{"formula": "Al1 Fe1", "sg": "#123", "xc": "DFT (r2SCAN)", "average volume per atom [Å3/atom]": 12.6, "experimental value": "Al1 Fe1 (Pm-3m): volume = 12.32 Å³/atom (diffraction)"}
{"formula": "ThAl12", "sg": "I4/mmm", "xc": "DFT (r2SCAN)", "crystallographic density Dx [g/cm3]": 4.10, "energy above the convex hull of competing phases [meV atom⁻¹]": 20, "E_coh [eV atom⁻¹]": 3.89, "DOS at the Fermi level [per eV per atom]": 0.42}
{"formula": "Al1 Ge1 Pt1", "sg": "#216", "xc": "DFT (r2SCAN)", "magnetic moment per atom [Bohr magnetons per atom]": 0.00}
{"formula": "Al1 Cd1 Zr2", "sg": "#123", "xc": "DFT (r2SCAN)", "crystallographic density Dx [g/cm3]": 6.56, "energy above the convex hull of competing phases [meV atom⁻¹]": 70, "E_coh [eV atom⁻¹]": 4.30, "DOS at the Fermi level [per eV per atom]": 0.81}
{"formula": "Ba2 Cu1 Zn1", "sg": "#38", "xc": "DFT (r2SCAN)", "G-modulus [GPa]": 6, "elastic modulus [GPa]": 16}
{"formula": "Au6 Cu1 In2", "sg": "#136", "case": "(301)-oriented surface", "xc": "DFT (r2SCAN)", "E_vac − EF [eV]": 4.81}
{"formula": "GeAs2", "sg": "Pbam", "xc": "r2SCAN+D4", "crystallographic density Dx [g/cm3]": 5.09, "energy above the convex hull of competing phases [meV atom⁻¹]": -23}
{"formula": "YHf3N4", "sg": "P63/mmc", "case": "(0001) surface", "xc": "RPBE", "nitrogen adsorption energy calculated with the RPBE functional [eV]": -0.44}
{"formula": "Sc4 Se1 Te4", "sg": "#12", "xc": "DFT (r2SCAN)", "magnetic moment per atom [Bohr magnetons per atom]": 0.00}
{"formula": "Ga1 Ge2 Nd1 O7", "sg": "#14", "xc": "r2SCAN+rVV10", "average volume per atom [Å3/atom]": 12.3, "experimental value": "volume = 12.31 Å³/atom (diffraction)"}
{"formula": "Ba1 Sb2 Sn1", "sg": "#11", "xc": "r2SCAN+rVV10", "average volume per atom [Å3/atom]": 34.4}
{"formula": "Mo4Cr", "sg": "I4/m", "xc": "DFT (r2SCAN)", "crystal elongation from the Wulff construction": 1, "flatness of the Wulff polyhedron": 1, "mean specific surface energy of the Wulff polyhedron [J/m^2]": 3.02, "E_form (5 nm NP) [eV atom⁻¹]": 0.449, "sphericity (Wulff construction)": 0.96}